* Ag2Se (Pn-3m): PBE+D3 volume per atom 30.2 Å³ per atom; vs experimental value: Ag2Se (P212121): volume 19.80 Å³/atom (diffraction)
* PbTe (lead monotelluride), nanosheet: PBEsol E_vac − E_VBM 4.46 eV
* MoTaS4 (#187): rVV10 c33 58.93 GPa, c44 9.38 GPa, Poisson's ratio from the Hill-averaged bulk and shear moduli 0.276
* ordered AlP0.5As0.5 (#160): BLYP hole effective mass mh* harmonically averaged over directions 0.270 m0
* GeC3 (P-6m2): revPBE+D3(BJ) volume per atom 12.3 Å³ per atom
* ZnSiN2 (zinc silicon nitride) (#156): PBE0@PBE computed energy band gap 2.93 eV
* AlB5N4P2 (#156): LDA computed energy band gap 0.00 eV
* ordered Mg0.75Zn0.25O (#221), uniaxially strained by +1% along [110]: PBE+U volume per atom 9.8 Å³ per atom
* MgO (magnesium monoxide) (#216): SevenNet-0 (machine-learned potential) polycrystalline shear modulus in the Voigt-Reuss-Hill approximation 45.46 GPa, Hill-averaged Young's modulus 120.0 GPa, ΔE relative to the WZ phase 16.74 meV/atom, Poisson's ratio from the Hill-averaged bulk and shear moduli 0.320, vL (polycrystal) 7.943 km s⁻¹, aggregate shear-wave velocity VS 4.090 km s⁻¹; vs experimental value: MgO (Fm-3m): shear modulus 128 GPa (recommended reference value G0, fully dense), transverse speed of sound 5.76 km/s (293 K); MgO (cubic, Fm-3m): Young's modulus 320 GPa; MgO (phase not stated): Poisson's ratio 0.18 (zero pressure); MgO (rock salt, Fm-3m): longitudinal speed of sound 9.708 km/s (298 K, Hill average from single-crystal constants, ultrasonic pulse)
* Cd2Mn2SeTe3 (#156): SevenNet-l3i5 (machine-learned potential) c44 6.90 GPa, Poisson's ratio from the Hill-averaged bulk and shear moduli 0.400, vL (polycrystal) 3.094 km s⁻¹, aggregate shear-wave velocity VS 1.263 km s⁻¹, Debye temperature (elastic) 144.8 K
* NbMoCu6 (#187): PET-MAD-S 1.6 (machine-learned potential) (remark: without LO-TO splitting) highest Γ-point phonon frequency 258 cm-1
* PbSiO3 (lead(II) metasilicate) (#221), in the unit cell of PbGeO3: MACE-MPA-0 (machine-learned potential) bulk modulus 119 GPa; vs experimental value: unstrained PbSiO3 (P2/c): bulk modulus 52 GPa (synchrotron X-ray diffraction in a diamond anvil cell with helium)
* In2AlP2As (#44): PBEsol lattice parameter along the a axis 4.115 Å, unit-cell edge length b 12.28 Å, c-axis length 5.808 Å, theoretical density 4.453 g/cm³, mean nearest-neighbor separation 2.441 Å, d_min(As–first shell) 2.471 Å
* KCdF3 (potassium cadmium trifluoride) (#221), in the unit cell of KMnF3: r2SCAN bulk modulus 127 GPa
* Ga2InAlP4 (#156): PBE0 computed energy band gap 2.39 eV
* Zn4TeSe3 (R3m): optB88-vdW CBM effective mass 0.08 m0
* In4GaAlAs6 (#8), under 3 GPa pressure: r2SCAN lattice parameter along the a axis 18.15 Å, unit-cell edge length b 4.151 Å, c-axis length 8.301 Å, theoretical density 5.486 g/cm³, mean nearest-neighbor separation 2.520 Å, d_min(In–first shell) 2.586 Å
* Sr2MnFeO6 (#123): SevenNet-l3i5 (machine-learned potential) polycrystalline shear modulus in the Voigt-Reuss-Hill approximation 63.49 GPa, Hill-averaged Young's modulus 159.7 GPa, c11 173.1 GPa, c12 64.93 GPa, c13 84.18 GPa, c33 176.5 GPa
* ordered VS1.5Se0.5, nanosheet: LDA (remark: doubtful) WF 6.02 eV
* InB5N5P (#8): PBE+D3(BJ) (remark: doubtful) c-axis length 10.13 Å
* V2InO4 (#227): PBE+rVV10L+U (remark: not the ground state) N(E) within ~0.4 eV of EF 0.523 states/eV per atom, spin polarisation in the vicinity of the Fermi level 91.14 %, largest local magnetic moment (spin contribution) 2.247 Bohr magnetons
* KNaCl2 (P-3m1), +1.5% biaxial strain in the (0001) plane, other dimensions held: LDA CBM effective mass 0.40 m0
* NbTe (niobium monotelluride) (#194): PBEsol computed energy band gap 0.00 eV
* BaSnTe2 (#166): revPBE (remark: doubtful) hole effective mass mh* harmonically averaged over directions 0.354 m0
* Cr20Mn3P6 (#225): PBE volume per atom 12.0 Å³ per atom
* Cs4SnTeS3 (#9): PBEsol volume per atom 39.8 Å³ per atom
* ScAl2BN4 (#156): HSE06 computed minimum vertical band gap 3.594 eV
* L10 PtPd, biaxially strained by -0.5% in the (001) plane: rVV10 (remark: without LO-TO splitting) highest Γ-point phonon frequency 195 cm-1
* VS2 (vanadium(IV) sulfide), nanosheet, uniaxial strain εxx = -0.75%, x ∥ shortest lattice vector: LDA N(E) within ~0.2 eV of EF 0.946 states/eV per atom, largest local magnetic moment (spin contribution) 0.000 Bohr magnetons
* ordered Zr0.5Ti0.5N (#123): WC N(E) within ~0.2 eV of EF 0.404 states/eV per atom, avg. Fermi velocity vF 7.529 10⁵ m/s
* Ga2AlAs3 (#156): PET-MAD-S 1.6+D3(BJ) (machine-learned potential) polycrystalline shear modulus in the Voigt-Reuss-Hill approximation 40.52 GPa, Hill-averaged Young's modulus 101.4 GPa, Poisson's ratio from the Hill-averaged bulk and shear moduli 0.251, Vickers hardness HV from an empirical formula 6.119 GPa, vL (polycrystal) 5.033 km s⁻¹, aggregate shear-wave velocity VS 2.901 km s⁻¹
* CuPt-ordered Ga0.5Al0.5As: PBEsol bulk modulus 71 GPa